Crystal  Symmetry  Case  Theory  Remark  Result  lab value
SnGeS2  -  Al substituting for Sn in a sheet, 25% Al  PW91  -  net magnetic moment of the simulation cell (spin only) 1 μ_B; largest local spin magnetic moment μ<sub>spin</sub> 0.137 μ_B  -
Mg<sub>3</sub>ZnO<sub>4</sub>  Cmmm  -  WC  -  heat of formation -2.55 eV per atom  -
β-Si<sub>3</sub>N<sub>4</sub>  -  (0001) facet, 7.3 Å film  PBE+D3  -  conduction band minimum below the vacuum level 3.91 eV  Si3N4 (amorphous): electron affinity = 2.1 eV
MnP-type PdGe  Pnma  -  PET-MAD-S 1.6 (machine-learned potential)  -  atomic volume 16.2 Å³ per atom  volume = 15.75 Å³/atom (diffraction)
HfZrCN  Pmn21  neutral C interstitial, 32-atom cell, from the pure elements  PBE  -  formation energy 2.98 eV  -
Sr2HfRuO6  I4/m  (100) surface, 8.4 Å film  PW91  -  net magnetization 0.20 Bohr magnetons per atom  -
monoclinic AlGaO<sub>3</sub>  C2/m  (100) facet, 5.9 Å film  HSE06@PBE  -  conduction band minimum below the vacuum level 3.55 eV  -
LiGaS2  I-42d  -  HSE06@PBE  -  computed E<sub>gap</sub> 3.84 eV  LiGaS2 (Pna21): band gap = 3.93 eV (300 K, optical absorption)
wurtzite MgTe  P63mc  neutral Mg vacancy, under -0.75% of biaxial strain in the (0001) plane, 36-atom cell  PBEsol+D3  -  largest local spin magnetic moment μ<sub>spin</sub> 0.362 μ_B  -
Zr<sub>4</sub>CN<sub>3</sub>  R-3m  (11-20) facet, 6.5 Å film  PBE  -  density of electronic states g(E) within roughly 0.2 eV on either side of the Fermi level 0.492 states/eV per atom  -
Ba<sub>3</sub>SrMo<sub>4</sub>O<sub>16</sub>  P1  neutral vacant O site (Va<sub>O</sub>) (site 2 of 16), 24-atom cell  AM05  -  computed largest energy gap near the Fermi level 2.624 eV; computed ε(lowest unoccupied) − ε(highest occupied) 1.180 eV  -
Ti3CN2  C2/m  -  PET-MAD-S 1.6 (machine-learned potential)  -  heat of formation -1.72 eV per atom  -
WSi<sub>2</sub>C<sub>3</sub>  P3m1  B incorporated on the C sublattice (B<sub>C</sub>) (site 4 of 6), 1 in 24  PET-MAD-S 1.6 (machine-learned potential)  -  substitution energy 2.02 eV  -
CoNiSi<sub>4</sub>  Pmmn  -  PBE  doubtful: it includes the strain energy of another functional's geometry  heat of formation -0.43 eV per atom  -
Mg<sub>5</sub>S<sub>4</sub>Te  I-4m2  (100) facet, 8.3 Å film  r2SCAN+rVV10  doubtful: it includes the strain energy of another functional's geometry  specific surface energy 0.65 J m-2  -
InAlO<sub>3</sub>  C2/m  (100) facet, 18.9 Å film  PBE0@PBE  -  computed E<sub>gap</sub> 4.86 eV  -
HfMoN2  P-6  -  r2SCAN  -  heat of formation -1.24 eV per atom  -
ZrN  P6<sub>3</sub>/mmc  (10-10) facet, 5.5 Å film  PBE  -  workfunction 3.83 eV  ZrN (Fm-3m): work function = 3.9 eV
orthorhombic PtSi  Pnma  neutral Si-on-Pt antisite, 32-atom cell, Pt-rich  r2SCAN  -  formation energy 4.80 eV  -
MgZnCd<sub>6</sub>S<sub>3</sub>Se<sub>5</sub>  Cm  -  r2SCAN  -  m<sub>h</sub>* (harmonic average over directions) 0.387 m_0  -
Ti<sub>2</sub>CSn MAX phase  P6<sub>3</sub>/mmc  (11-20) facet, 7.9 Å film  PBE  -  mean nearest-neighbour distance 2.271 Å; film thickness t from the outermost nuclear positions 6.723 Å; shortest interatomic distance d<sub>min</sub> 2.021 Å  -
α-quartz SiO2  P3221  -  HSE06@PBE  -  computed lowest direct band-gap energy E<sub>dir</sub> 8.093 eV  SiO2 (P42/mnm): optical gap = 8.75 eV (single crystal, 290 K, optical absorption threshold)
body-centered cubic Mo  -  (110) facet, 11.1 Å film  PBEsol  -  density of electronic states g(E) within roughly 0.2 eV on either side of the Fermi level 0.826 states/eV per atom  -
m-HfO<sub>2</sub>  -  (010) facet, 10.3 Å film  HSE06  doubtful: the cell's symmetry or starting geometry may have kept it from a lower structure  computed lowest direct band-gap energy E<sub>dir</sub> 2.952 eV  bulk HfO2 (monoclinic, P21/c): smallest direct gap = 5.61 eV (powder, 300 K, diffuse reflectance)
Y3GaO6  R3  -  PBEsol  -  conduction-band effective mass 0.44 m_0  -
MgZn  -  (100)-oriented slab, about 8 Å thick ({11-20} on the underlying hexagonal axes)  PBEsol  -  workfunction 3.54 eV  -
caesium magnesium bromide  P6<sub>3</sub>/mmc  -  PBEsol  -  crystallographic density D<sub>x</sub> 4.128 g/cc; mean nearest-neighbour distance 2.884 Å; lattice constant a 7.551 Å; length of lattice vector c 6.466 Å; average distance between Mg and its 6 nearest neighbours 2.660 Å  -
LaY<sub>3</sub>Al<sub>4</sub>O<sub>12</sub>  Im-3m  -  PBEsol  -  atomic volume 10.1 Å³ per atom  -
ScAuSi  P-6m2  (11-20) facet, 6.3 Å film  PBEsol  -  workfunction 4.41 eV  -
AsSbBrCl<sub>2</sub>I<sub>3</sub>  -  freestanding sheet  r2SCAN  -  computed E<sub>gap</sub> 3.16 eV  -
RbAlO2  Pna21  (100) surface, 8.5 Å film  PBEsol  doubtful: it includes the strain energy of another functional's geometry  specific surface energy 0.80 J m-2  -
hexagonal-diamond Ge  -  (0001) facet, 13.4 Å film, hydrogen-capped  HSE06  -  ionisation energy 4.63 eV  -